Task: estimate the PET-OMat-S (machine-learned potential) result for In5Al3N4Sb4 (space group R3m).
Answer: average volume per atom 21 Å³/atom

Task: estimate the PBEsol result for CaNbNO2 (space group P4mm) (remark: doubtful).
Answer: average electron effective mass 0.61 m_e

Task: estimate the r²SCAN result for RhIn2 (space group P4/mmm) (on the lattice of CoIn2) (remark: without LO-TO splitting).
Answer: highest-frequency Γ mode without LO–TO splitting 262 cm-1

Q: What does PBEsol give for AlB3N3Sb (space group R3m)?
A: The electronic density of states near the Fermi level (within about 0.2 eV) is 0.125 states/eV per atom.

Task: estimate the SCAN+rVV10 result for YAuSn (space group P6_3mc).
Answer: average volume per atom 23 Å³/atom
Experimentally, it has a volume of 22.87 Å³/atom (diffraction).

Q: What does HSE06 give for Fr2WOCl5 (space group I4mm)?
A: The average volume per atom is 33 Å³/atom.

Task: estimate the PBEsol result for SrP (space group C2/m).
Answer: average volume per atom 25 Å³/atom
When SrP (P-62m) is measured, the volume is 28.14 Å³/atom (diffraction).

Q: What does PBEsol give for HgZn2CdTe4 (space group Pm)?
A: The polycrystalline longitudinal sound velocity is 3.301 km s⁻¹, the polycrystalline transverse sound velocity is 1.692 km s⁻¹ and the Debye temperature from elastic constants is 179.8 K.